First-principles data

## 7 µm thick silicon (doping level 6E14/cm³) containing tellurium impurities
drift-diffusion with capture rates from HSE06-corrected PBE levels and PBE couplings results
log10 dark current: -18.6 A/cm²

## hexagonal PbBe<sub>2</sub>Pt<sub>3</sub> (P6/mmm)
PBE results
ΔH<sub>f</sub>: -0.40 eV atom⁻¹

## orthorhombic Re<sub>2</sub>P (101) surface (Pnma)
RPBE results
adsorption energy of atomic nitrogen at the GGA-RPBE level: -0.92 eV

## tetragonal Au<sub>2</sub>Sc (112) surface (I4/mmm)
r2SCAN+rVV10 results
electron work function: 3.57 eV

## rock-salt BaO (Fm-3m)
an optimally tuned hybrid with spin-orbit coupling results
calculated VBM–CBM gap: 3.97 eV
lab value: band gap = 4.0 eV (rocksalt)

## H|Si3|Cl at −2.5% strain with 13×10¹² electrons per cm²
r2SCAN results
Stark contribution to the band-gap shift: -47 meV
gate voltage V<sub>g</sub>: 2.14 V
capacitive equivalent thickness: 1.70 nm

## Tl2ZnSiO4 (R3)
HSE06 results
calculated smallest valence-to-conduction band separation at the same k-point: 3.73 eV

## double perovskite TiZnNd<sub>2</sub>O<sub>6</sub>
r2SCAN results
incompressibility: 175 GPa

## BaBiO2I (Cmcm)
vdW-DF3-opt2 results
cell volume per atom: 24.9 Å³ per atom
lab value: volume = 24.69 Å³/atom (diffraction)

## orthorhombic NbZrGe (103) surface (Pnma)
r2SCAN results
surface energy σ: 2.23 J/m^2

## rhombohedral Cr<sub>2</sub>BiLiO<sub>8</sub> (R3)
r2SCAN+rVV10 results
ρ: 4.10 g cm⁻³
decomposition energy ΔE<sub>d</sub> (compound minus competing phases): 29 meV per atom
cohesive energy: 4.67 eV atom⁻¹

## cubic PtNa<sub>2</sub>H<sub>6</sub> (Fm-3m)
DD-r2SCANH with spin-orbit coupling results
difference between the lowest direct and fundamental band gaps (E<sub>dir</sub> − E<sub>g</sub>) in DD-r2SCANH: 0.86 eV

## orthorhombic In<sub>2</sub>La (011) surface (Imma)
r2SCAN+rVV10 results
electron work function: 3.11 eV

## hexagonal Zn<sub>2</sub>Cu<sub>2</sub>S<sub>3</sub> (P-6m2)
r2SCAN results
calculated smallest valence-to-conduction band separation at the same k-point: 0.23 eV

## monoclinic InCl<sub>3</sub> (C2/m)
r2SCAN+rVV10 results
electron effective mass m*: 0.56 mₑ

## LuRe2C2 (Cmcm)
r2SCAN results
cell volume per atom: 12.8 Å³ per atom

## orthorhombic Pt<sub>3</sub>CdO<sub>6</sub> (Cmmm)
r2SCAN results
net spin moment: 0.00 Bohr magnetons per atom

## SrSnSe2 (Pmn21), interstitial H
the study of a defect (r2SCAN, against HSE06's band edges) results
defect formation energy (DFE) with E<sub>F</sub> at the center of the band gap, under defect-favoring growth conditions: 1.58 eV
formation energy of H_i⁺ at the VBM relative to H<sub>2</sub> gas: 1.21 eV

## rhombohedral TaCuO<sub>3</sub> (R-3c)
r2SCAN+rVV10 results
cell volume per atom: 10.9 Å³ per atom

## tetragonal Pt<sub>5</sub>TiP (P4/mmm)
r2SCAN results
ΔH<sub>f</sub>: -0.73 eV atom⁻¹

## tetragonal Al<sub>2</sub>CuTlTe<sub>4</sub> (I-4m2)
HSE06+D3 results
cell volume per atom: 29.2 Å³ per atom

## ZnTe, doped with 10^17.5 cm⁻³ P, grown at 320 °C with anion share 0 and 10^0 bar of hydrogen
VASP (PBEsol) results
log₁₀(p/cm⁻³): 17.42
log₁₀ solid solubility (cm⁻³): 19.14
dopant chemical potential relative to saturation: -0.395 eV

## PtRhO2N (P21/c)
r2SCAN results
cell volume per atom: 10.4 Å³ per atom

## InP with 2×10¹⁶ cm⁻³ Cd at +0.6% strain
VASP (PBEsol) results
remark: the next with an even envelope
energy separation to the next level: 24.7 meV

## NbVIn2C (R3m), (10-14) surface
PET-MAD (on structures that it relaxed, not DFT) results
MLIP activation barrier E<sub>a</sub> for H<sub>2</sub> dissociation from the gas phase at MLIP-optimized geometries: 0.00 eV
energy barrier for H<sub>2</sub>(ads) dissociation from a machine learning force field (MLFF), with structures optimised by the same model: 0.25 eV

## orthorhombic Cu<sub>2</sub>Ca (Imma)
r2SCAN results
ρ: 5.10 g cm⁻³
decomposition energy ΔE<sub>d</sub> (compound minus competing phases): 19 meV per atom
cohesive energy: 3.38 eV atom⁻¹
N(E<sub>F</sub>): 0.37 per eV per atom

## trigonal ThAc<sub>2</sub>N<sub>2</sub> (0001) surface (P-3m1)
r2SCAN results
surface energy σ: 0.52 J/m^2

## monoclinic Zn<sub>7</sub>MgC<sub>4</sub>O<sub>16</sub> (Pm)
r2SCAN results
ρ: 4.99 g cm⁻³
decomposition energy ΔE<sub>d</sub> (compound minus competing phases): 165 meV per atom
cohesive energy: 4.68 eV atom⁻¹

## tetragonal PbPd<sub>2</sub>Ca<sub>3</sub>Sr<sub>2</sub> (I-42m)
r2SCAN results
ΔH<sub>f</sub>: -0.62 eV atom⁻¹

## 35 nm of Si with 4×10²⁰ cm⁻³ As on 1×10¹⁷ cm⁻³ B, after 0.3 s at 1100 °C
Our DFT code (PBEsol) results
amount of drive-in: 4.24 nm
sheet resistance: 216 Ω/sq
junction steepness: 0.410 nm/decade
surface concentration of electrically active dopant: 14.3 10¹⁹ cm⁻³

## In<sub>4</sub>P<sub>3</sub>As on +0.5%-strained Ga<sub>3</sub>InAs<sub>4</sub> (cation first, with Se–Zn pairs)
PBEsol results
absolute strain in the barrier layer: 2.27 %

## tetragonal TiZrO<sub>4</sub> (I-4m2)
r2SCAN results
ρ: 4.37 g cm⁻³
cohesive energy: 7.10 eV atom⁻¹
lab value: TiZrO4 (orthorhombic, Pbcn): density = 5.15 g/cm³ (theoretical density from unit cell)